| formula | symmetry | system | method | remark | result | experiment |
|---|---|---|---|---|---|---|
| Th2Ag | I4/mcm | - | DFT (r2SCAN) | - | DOS within ~0.2 eV of EF 1.178 states/eV per atom | - |
| CrB-type SrSi | Cmcm | (001) surface, 12.2 Å film | r2SCAN+rVV10 | doubtful: it includes the strain energy of another functional's geometry | specific surface energy 0.7 J/m2 | - |
| chalcopyrite copper gallium disulfide | I-42d, tetragonal | substitutional aluminum impurity at the gallium site (Al_Ga), site fraction 1/8 | DFT-PBEsol | - | lattice parameter along the a axis 5.307 Å; c lattice constant 10.53 Å; mean dopant-site bond length (CN = 4) 2.277 Å; volumetric strain based on volume per atom -0.254 % | - |
| ZrO2 (zirconium dioxide) | P4_2/nmc, tetragonal | (100) facet, film thickness 9.1 Å | DFT (LDA) | - | CBM depth below vacuum 2.5 eV | ZrO2 (phase not stated): electron affinity 2.4 eV |
| SiSn (11-20) surface | P3m1, trigonal | 8.5 Å thick hydrogen-passivated film | HSE06@PBE | - | CBM depth below vacuum 3.2 eV | - |
| TaNbW5Mo | R3m, rhombohedral | neutral tungsten-site vacancy (V_W) (next to 1 Mo, 1 Nb, 3 Ta and 9 W), 32 atoms per supercell | DFT (r2SCAN) | - | average outward movement of the atoms coordinating the defect site -0.025 Å; greatest distance moved by any host atom 0.088 Å | - |
| B2CS | R3m | neutral H interstitial, 28-atom cell | DFT-PBE | - | calculated largest gap near EF 0.952 eV; calculated energy separation between the highest filled and lowest empty states 0.000 eV | - |
| Ge3Si3N8 | P31c, trigonal | neutral silicon-site vacancy (V_Si), 28 atoms per supercell | DFT-PBEsol | doubtful: differences from other cells or methods may come from unequal k-meshes, smearings or other settings | maximum local spin moment 0.339 μB | - |
| Mg2AgCuSb2 | R3m, rhombohedral | neutral silver-site vacancy (V_Ag), 24 atoms per supercell | PBE+D3 | - | DOS within ~0.4 eV of EF 0.196 states/eV per atom | - |
| CdZnS2 | P3m1 | (11-20) surface, 5.9 Å film | DFT-PBEsol | - | average nearest-neighbor distance 2.347 Å; slab thickness between the outermost nuclei 4.480 Å; closest atom–atom distance 2.238 Å | - |
| cubic aluminum antimonide (110) surface | - | film thickness 8.8 Å | rVV10 | - | specific surface energy 0.7 J/m2 | - |
| B20 PtAl | P2_13, cubic | substitutional lead impurity at the aluminum site (Pb_Al), site fraction 1/16 | r2SCAN+rVV10 | doubtful: it includes the strain energy of another functional's geometry | substitutional energy 3.2 eV | - |
| tetragonal Ba-122 (101) surface | - | film thickness 3.8 Å | PW91 | doubtful | work function 4.3 eV | BaFe2As2 (122-type iron arsenide, I4/mmm): work function 1.8 eV ((001) face, photoemission spectroscopy) |
| MnNbC2 (10-10) surface | P6_3/mmc, hexagonal | film thickness 7.3 Å | DFT-PBE | doubtful | DOS within ~0.2 eV of EF 0.576 states/eV per atom | - |
| CsCl | Pm-3m | - | DFT (LDA) | - | static dielectric constant 7 | static permittivity 7.2 |
| TiVO4 (100) surface | P-42_1m, tetragonal | film thickness 6.8 Å | DFT (r2SCAN) | - | net magnetic moment μ 0.2 μB per atom | - |
| LiCoO2 (LCO) | P4/mmm, tetragonal | (110) facet, film thickness 8.3 Å | DFT-PBE | - | DOS within ~0.2 eV of EF 0.486 states/eV per atom; spin polarisation of the electronic states near the Fermi level -48.76 %; maximum local spin moment 2.289 μB | - |
| Zn4Sn2SiGeO12 | R3, rhombohedral | - | DFT-PBE | - | hole eff. mass (directional harmonic avg.) 2.638 m₀; GH 87.75 GPa; E_VRH 227.8 GPa; elastic constant C11 341.8 GPa; elastic constant C12 148.8 GPa; elastic constant C13 113.2 GPa | - |
| Co2NiSi6 | Immm, orthorhombic | - | DFT-PBE | doubtful: it includes the strain energy of another functional's geometry | heat of formation -0.4 eV per atom | - |
| In4Te2SeS | Pm | sheet, 1 layer | PBE+D3(BJ) | - | cleavage energy Ecl 0.3 J/m2 | - |
| HfSSe | P2/m, monoclinic | two-dimensional structure, number of layers: 3 | PBE0@PBE | - | calculated minimum direct band gap 2.081 eV | - |
| Ag2Cd (100) surface | Immm, orthorhombic | film thickness 9.1 Å | optB88-vdW | - | DOS within ~0.2 eV of EF 0.353 states/eV per atom | - |
| MoWCo4 | F-43m, cubic | - | WC | - | DOS within ~0.4 eV of EF 1.508 states/eV per atom; spin polarisation of the electronic states near the Fermi level -16.61 %; maximum local spin moment 0.562 μB | - |
| Ga2AlSb3 | P3m1 | (11-20) surface, 4.4 Å film | DFT-PBE | - | specific surface energy 0.4 J/m2 | - |
| Hf2CuAl3 | Cm | - | DFT-PBEsol | - | DOS within ~0.2 eV of EF 0.365 states/eV per atom | - |
| alpha-PbO2-type SnO2 | Pbcn | (001) surface, 5.3 Å film | rigid-ion Morse (force field) | - | specific surface energy 1.9 J/m2 | - |
| CdHfCl6 | R3 | - | MACE-MPA-0+D3(BJ) (machine-learned potential) | - | V/N 27 Å3/atom | - |
| ThGeTe | I4/mmm, tetragonal | - | DFT (r2SCAN) | - | V/N 27 Å3/atom | - |
| wurtzite BP | P63mc | (11-20) surface, 9.5 Å film | HSEsol | - | ionization potential 5.9 eV | - |
| MgZnSSe (11-20) surface | P3m1, trigonal | film thickness 8.1 Å | DFT-PBE | - | calculated E_gap 2.6 eV | - |
| CsCl-type LiHg (110) surface | - | film thickness 11.5 Å | r2SCAN+SOC | - | DOS within ~0.2 eV of EF 0.372 states/eV per atom | - |
| GeBi2Te4 | R-3m, rhombohedral | substitutional tin impurity at the bismuth site (Sn_Bi), site fraction 1/8 | PET-OMat-S (machine-learned potential) | doubtful: it includes the strain energy of another functional's geometry | substitutional energy -0.1 eV | - |